Calculations on Fe₂SiO₄ spinel with harmonic phonons (r²SCAN, with PBEsol+U's Born charges) yield a lowest optical phonon at Γ (negative if imaginary) by r2SCAN of 142 cm⁻¹, a highest phonon at Γ without the LO shift by r2SCAN of 920 cm⁻¹, a lowest phonon among the waves that double the cell (negative if imaginary) by r2SCAN of 95 cm⁻¹, a most imaginary phonon (negative, or 0 if there is none) by r2SCAN of 0 cm⁻¹, a top of the phonon spectrum by r2SCAN of 990 cm⁻¹ and a mean phonon frequency by r2SCAN of 413 cm⁻¹. Measurements on Fe2SiO4 (Pnma) find a highest zone-centre phonon of 947 cm⁻¹ (293 K, polarized Raman spectroscopy). Calculations on Ca2HfTiO6 (P21/c) with r²SCAN, harmonic yield a lowest optical phonon at Γ (negative if imaginary) by r2SCAN of 95 cm⁻¹, a highest phonon at Γ without the LO shift by r2SCAN of 802 cm⁻¹, a lowest phonon among the waves that double the cell (negative if imaginary) by r2SCAN of 74 cm⁻¹, a most imaginary phonon (negative, or 0 if there is none) by r2SCAN of 0 cm⁻¹, a top of the phonon spectrum by r2SCAN of 802 cm⁻¹ and a mean phonon frequency by r2SCAN of 335 cm⁻¹. With r²SCAN, harmonic, we obtain for Ba3Ga3NbSi2O14 (P321) a lowest optical phonon at Γ (negative if imaginary) by r2SCAN of 82 cm⁻¹, a highest phonon at Γ without the LO shift by r2SCAN of 998 cm⁻¹, a lowest phonon among the waves that double the cell (negative if imaginary) by r2SCAN of 56 cm⁻¹, a most imaginary phonon (negative, or 0 if there is none) by r2SCAN of 0 cm⁻¹, a top of the phonon spectrum by r2SCAN of 1032 cm⁻¹ and a mean phonon frequency by r2SCAN of 385 cm⁻¹. With r²SCAN, harmonic, we obtain for rock-salt CaPo a lowest optical phonon at Γ (negative if imaginary) by r2SCAN of 143 cm⁻¹, a highest phonon at Γ without the LO shift by r2SCAN of 143 cm⁻¹, a lowest phonon among the waves that double the cell (negative if imaginary) by r2SCAN of 42 cm⁻¹, a most imaginary phonon (negative, or 0 if there is none) by r2SCAN of 0 cm⁻¹, a top of the phonon spectrum by r2SCAN of 210 cm⁻¹ and a mean phonon frequency by r2SCAN of 106 cm⁻¹. Calculations on LuHf₂Pt₃Sn₂Bi (C222₁, no. 20) with r²SCAN, harmonic yield a lowest optical phonon at Γ (negative if imaginary) by r2SCAN of 67 cm⁻¹, a highest phonon at Γ without the LO shift by r2SCAN of 189 cm⁻¹, a lowest phonon among the waves that double the cell (negative if imaginary) by r2SCAN of 37 cm⁻¹, a most imaginary phonon (negative, or 0 if there is none) by r2SCAN of 0 cm⁻¹, a top of the phonon spectrum by r2SCAN of 189 cm⁻¹ and a mean phonon frequency by r2SCAN of 125 cm⁻¹. With r²SCAN, harmonic, we obtain for KPd2 (Fd-3m) a lowest optical phonon at Γ (negative if imaginary) by r2SCAN of 100 cm⁻¹, a highest phonon at Γ without the LO shift by r2SCAN of 207 cm⁻¹, a lowest phonon among the waves that double the cell (negative if imaginary) by r2SCAN of 60 cm⁻¹, a most imaginary phonon (negative, or 0 if there is none) by r2SCAN of 0 cm⁻¹, a top of the phonon spectrum by r2SCAN of 207 cm⁻¹ and a mean phonon frequency by r2SCAN of 127 cm⁻¹. Calculations on PdIn₁₄Ge₆S₂₈ (P1̄, no. 2) with r²SCAN, harmonic yield a lowest optical phonon at Γ (negative if imaginary) by r2SCAN of -19 cm⁻¹, a highest phonon at Γ without the LO shift by r2SCAN of 326 cm⁻¹, a lowest phonon among the waves that double the cell (negative if imaginary) by r2SCAN of -20 cm⁻¹, a most imaginary phonon (negative, or 0 if there is none) by r2SCAN of -20 cm⁻¹ and a top of the phonon spectrum by r2SCAN of 329 cm⁻¹. With r²SCAN, harmonic, we obtain for NbVO5 (Pnma) a lowest optical phonon at Γ (negative if imaginary) by r2SCAN of -39 cm⁻¹, a highest phonon at Γ without the LO shift by r2SCAN of 1046 cm⁻¹, a lowest phonon among the waves that double the cell (negative if imaginary) by r2SCAN of -35 cm⁻¹, a most imaginary phonon (negative, or 0 if there is none) by r2SCAN of -39 cm⁻¹ and a top of the phonon spectrum by r2SCAN of 1049 cm⁻¹. Calculations on Tb₆Mg₂₃ (Fm3̄m, no. 225) with r²SCAN, harmonic yield a lowest optical phonon at Γ (negative if imaginary) by r2SCAN of 46 cm⁻¹, a highest phonon at Γ without the LO shift by r2SCAN of 327 cm⁻¹, a lowest phonon among the waves that double the cell (negative if imaginary) by r2SCAN of 41 cm⁻¹, a most imaginary phonon (negative, or 0 if there is none) by r2SCAN of 0 cm⁻¹, a top of the phonon spectrum by r2SCAN of 327 cm⁻¹ and a mean phonon frequency by r2SCAN of 170 cm⁻¹. Calculations on CsC₇Te (R3̄, no. 148) with r²SCAN+rVV10, harmonic yield a lowest optical phonon at Γ (negative if imaginary) by r2SCAN of 15 cm⁻¹, a highest phonon at Γ without the LO shift by r2SCAN of 1574 cm⁻¹, a lowest phonon among the waves that double the cell (negative if imaginary) by r2SCAN of -19 cm⁻¹ and a top of the phonon spectrum by r2SCAN of 1640 cm⁻¹. Calculations on ZnGa₃Ge₂As₃Te (P3̄m1, no. 164) with r²SCAN+rVV10, harmonic yield a lowest optical phonon at Γ (negative if imaginary) by r2SCAN of 17 cm⁻¹, a highest phonon at Γ without the LO shift by r2SCAN of 265 cm⁻¹, a lowest phonon among the waves that double the cell (negative if imaginary) by r2SCAN of 7 cm⁻¹, a most imaginary phonon (negative, or 0 if there is none) by r2SCAN of 0 cm⁻¹, a top of the phonon spectrum by r2SCAN of 268 cm⁻¹ and a mean phonon frequency by r2SCAN of 167 cm⁻¹. Calculations on Cs₄Te₃Se (P2/m, no. 10) with r²SCAN+rVV10, harmonic yield a lowest optical phonon at Γ (negative if imaginary) by r2SCAN of 26 cm⁻¹, a highest phonon at Γ without the LO shift by r2SCAN of 249 cm⁻¹, a lowest phonon among the waves that double the cell (negative if imaginary) by r2SCAN of 18 cm⁻¹, a most imaginary phonon (negative, or 0 if there is none) by r2SCAN of 0 cm⁻¹, a top of the phonon spectrum by r2SCAN of 249 cm⁻¹ and a mean phonon frequency by r2SCAN of 72 cm⁻¹. With r²SCAN, harmonic, we obtain for Th₅N₄H₈ (R3̄m, no. 166) a lowest optical phonon at Γ (negative if imaginary) by r2SCAN of -809 cm⁻¹, a highest phonon at Γ without the LO shift by r2SCAN of 1229 cm⁻¹, a lowest phonon among the waves that double the cell (negative if imaginary) by r2SCAN of -808 cm⁻¹, a most imaginary phonon (negative, or 0 if there is none) by r2SCAN of -809 cm⁻¹ and a top of the phonon spectrum by r2SCAN of 1229 cm⁻¹. With r²SCAN+rVV10, harmonic, we obtain for LiSn2Te3 (P4/mmm) a lowest optical phonon at Γ (negative if imaginary) by r2SCAN of -21 cm⁻¹, a highest phonon at Γ without the LO shift by r2SCAN of 240 cm⁻¹, a lowest phonon among the waves that double the cell (negative if imaginary) by r2SCAN of -21 cm⁻¹, a most imaginary phonon (negative, or 0 if there is none) by r2SCAN of -21 cm⁻¹ and a top of the phonon spectrum by r2SCAN of 247 cm⁻¹. With r²SCAN, harmonic, we obtain for CsSc₄Se₆ (P2/m, no. 10) a lowest optical phonon at Γ (negative if imaginary) by r2SCAN of 37 cm⁻¹, a highest phonon at Γ without the LO shift by r2SCAN of 293 cm⁻¹, a lowest phonon among the waves that double the cell (negative if imaginary) by r2SCAN of 16 cm⁻¹, a most imaginary phonon (negative, or 0 if there is none) by r2SCAN of 0 cm⁻¹, a top of the phonon spectrum by r2SCAN of 293 cm⁻¹ and a mean phonon frequency by r2SCAN of 149 cm⁻¹. Calculations on LuCdAsSe (P3m1, no. 156) with r²SCAN+rVV10, harmonic yield a lowest optical phonon at Γ (negative if imaginary) by r2SCAN of 69 cm⁻¹, a highest phonon at Γ without the LO shift by r2SCAN of 203 cm⁻¹, a lowest phonon among the waves that double the cell (negative if imaginary) by r2SCAN of 19 cm⁻¹, a most imaginary phonon (negative, or 0 if there is none) by r2SCAN of 0 cm⁻¹, a top of the phonon spectrum by r2SCAN of 229 cm⁻¹ and a mean phonon frequency by r2SCAN of 125 cm⁻¹.